1. MgCd3STe3 in R3m: PET-OMat-S (machine-learned potential) elastic constant C44 11.52 GPa, Poisson's ratio (Hill average) 0.338, longitudinal speed of sound in a polycrystal 3.372 km/s, transverse speed of sound in a polycrystal 1.667 km/s, elastic Debye temperature 173.3 K
2. tetragonal gold indium telluride (AuInTe$_{2}$) in No. 122: DFT-r2SCAN elastic constant C44 22.91 GPa, Poisson's ratio (Hill average) 0.350, longitudinal speed of sound in a polycrystal 3.160 km/s, transverse speed of sound in a polycrystal 1.516 km/s, elastic Debye temperature 157.7 K
3. rhombohedral intermetallic Sc$_{4}$AuNi$_{2}$Zn in No. 166: SevenNet-0 (machine-learned potential) elastic constant C44 14.22 GPa, Poisson's ratio (Hill average) 0.421, longitudinal speed of sound in a polycrystal 4.190 km/s, transverse speed of sound in a polycrystal 1.546 km/s, elastic Debye temperature 201.1 K
4. cubic hafnium cobalt boride (Hf$_{2}$Co$_{6}$B) in No. 225: DFT-PBEsol elastic constant C44 114.3 GPa, largest spin moment on one atom 0.374 μB, magnetocrystalline anisotropy (positive for an easy axis) 0.000 meV/atom, magnetocrystalline anisotropy per volume (positive for an easy axis) 0.000 MJ/m³, orbital moment of the most magnetic element 0.014 μB, Poisson's ratio (Hill average) 0.296
5. trigonal C1 Mn6 N2 in No. 162, at 10 GPa: MACE-MPA-0 (machine-learned potential) elastic constant C44 128.8 GPa, Poisson's ratio (Hill average) 0.289, longitudinal speed of sound in a polycrystal 6.719 km/s, transverse speed of sound in a polycrystal 3.662 km/s, elastic Debye temperature 591.5 K
6. trigonal titanium vanadium hafnium sulfide (TiVHf$_{2}$S$_{8}$) in No. 164: rVV10 elastic constant C44 12.02 GPa, largest spin moment on one atom 1.124 μB, Poisson's ratio (Hill average) 0.242
7. trigonal rhodium germanide (RhGe$_{4}$) in No. 152: PET-OMat-S (machine-learned potential) elastic constant C44 51.52 GPa, Poisson's ratio (Hill average) 0.291, longitudinal speed of sound in a polycrystal 4.595 km/s, transverse speed of sound in a polycrystal 2.494 km/s, elastic Debye temperature 316.3 K; vs measured: Debye temperature 340 K (polycrystal, calorimetric, low-temperature specific heat)
8. rhombohedral Al1 As1 Cd1 Te1 in No. 160, on the lattice of CdAlSbTe: DFT-PBEsol elastic constant C44 20.14 GPa, Poisson's ratio (Hill average) 0.204, longitudinal speed of sound in a polycrystal 3.579 km/s, transverse speed of sound in a polycrystal 2.182 km/s, elastic Debye temperature 227.2 K